Simulation summary

SrAl2HfO6 [R32] by DFT (r2SCAN) -> calculated band gap 4.36 eV
MnFePd3Pt3 [Amm2] by optB88-vdW -> calculated band gap 0.00 eV
ordered GeS0.5Se0.5 [P21/m] by DFT (LDA) -> calculated band gap 0.66 eV; vs expt.: GeS0.5Se0.5 (alloy, Pnma): band gap = 1.38 eV (polarised absorption and photoreflectance)
ordered Ti0.25Zr0.75O2 [Pmm2], cell parameters taken from HfZr3O8 by r2SCAN+D3(BJ) -> calculated band gap 2.77 eV
ordered Sn0.25Si0.75 [P-4m2] by LAK -> calculated band gap 0.75 eV
M'-YTaO4, +1% (100) biaxial strain, out-of-plane dimension fixed by DFT (PBEsol) -> calculated band gap 3.98 eV; vs expt.: YTaO4 (P2/c): optical gap = 5.1 eV (at an unstated temperature, from absorption and luminescence, on a powder)
Hf3ZrCN3 [I4mm] by DFT (LDA) -> calculated band gap 0.00 eV
Bi-IV [Cmce], -1.6% (001) biaxial strain by DFT (PBE) -> calculated band gap 0.00 eV; vs expt.: Bi (phase not stated): band gap = 0.8 eV (monolayer, planar honeycomb bonded to SiC(0001), topologically nontrivial gap)